Computed values

DFT (PBEsol) gives CaMo2O4 [#141] a largest spin moment on one atom of 1.113 μB. HSE06 hybrid DFT gives V2SnPtS8 [#156] a largest spin moment on one atom of 1.304 μB. HSE06 hybrid DFT predicts that CrNiO3 [R-3] has a largest spin moment on one atom of 1.709 μB. WC predicts that SrMn2NAs [#63] has a largest spin moment on one atom of 2.755 μB. DFT (PBEsol) gives MgCdVO4 [#8] a largest spin moment on one atom of 0.809 μB. N12-SX predicts that HfTi2Li3 [P4/mmm] has a largest spin moment on one atom of 0.945 μB. HSE06+D3(BJ) predicts that ScV3O4Br4 [Fmm2] has a largest spin moment on one atom of 1.882 μB. r2SCAN meta-GGA predicts that SrGdO4 [Cm] (on the lattice of SrLaO4) has a largest spin moment on one atom of 6.878 μB. HSE06 hybrid DFT gives Ni4SnSiO8 [#216] a largest spin moment on one atom of 1.733 μB. DFT-LDA gives chromium diselenide [#63] a largest spin moment on one atom of 0.000 μB. MVS predicts that Cd2MnI5Cl [#8] (+3% [100] uniaxial strain, lateral dimensions fixed) has a largest spin moment on one atom of 4.515 μB. r²SCAN+rVV10 predicts that CaMnSi2O6 [#148] (-1% [11-20] uniaxial strain) has a largest spin moment on one atom of 4.418 μB, an energy relative to the unstrained cell of 0.449 meV/atom and a uniaxial stress, positive in tension of -1.146 GPa. HSE06 hybrid DFT predicts that CaInVF6 [P312] (-2.25% uniaxial strain along [0001], other dimensions held) has a largest spin moment on one atom of 1.661 μB, an energy relative to the unstrained cell of 0.811 meV/atom and a uniaxial stress, positive in tension of -0.634 GPa. PBEsol+SOC predicts that LiFeF4 [#65] (+1.6% [100] uniaxial strain) has a largest spin moment on one atom of 4.072 μB and a largest orbital moment on one atom, in size of 0.017 μB. HSE06 hybrid DFT gives CaMn2As2 [#164] (biaxially strained by +1% in the (0001) plane) (remark: not the ground state) a largest spin moment on one atom of 4.602 μB, an energy relative to the unstrained cell of 1.862 meV/atom and a mean in-plane stress, positive in tension of 1.279 GPa. DFT (PBEsol) predicts that NaTbO2 [#141] has a largest spin moment on one atom of 5.800 μB. DFT (PBEsol) predicts that cupric sulfate [#82] has a largest spin moment on one atom of 0.630 μB. Measurements on CuSO4 (CuSO4 type, Pnma) find an ordered moment of 0.8 μB (for Cu, neutron diffraction). r²SCAN+rVV10 gives NiAlF6 [#12] a largest spin moment on one atom of 0.921 μB. PBEsol+SOC gives Sc2CrN3 [#12] a largest spin moment on one atom of 2.468 μB and a largest orbital moment on one atom, in size of 0.028 μB. HLE17 gives Pb2CoZnO2Se2 [P3m1] (remark: not the ground state) a largest spin moment on one atom of 2.438 μB. r2SCAN meta-GGA gives AgNi2AlO4 [#121] (biaxially strained by -1.2% in the (110) plane) a largest spin moment on one atom of 1.640 μB, an energy relative to the unstrained cell of -52.25 meV/atom and a mean in-plane stress, positive in tension of 2.573 GPa. DFT (PBEsol) gives CrGeF6 [#2] (fixed CuGeF6 cell) a largest spin moment on one atom of 3.229 μB. BLYP gives Cs2MnCl4Br2 [#139] a largest spin moment on one atom of 2.939 μB. HSE06 hybrid DFT predicts that wolframite-type NiMoO4 [P2/c] (-1% biaxial strain in the (001) plane) (remark: not the ground state) has a largest spin moment on one atom of 1.740 μB, an energy relative to the unstrained cell of 1.873 meV/atom and a mean in-plane stress, positive in tension of -2.862 GPa. When unstrained NiMoO4 (C2/m) is measured, the ordered moment is 1.45 μB (for Ni, 1.5 K, neutron powder diffraction).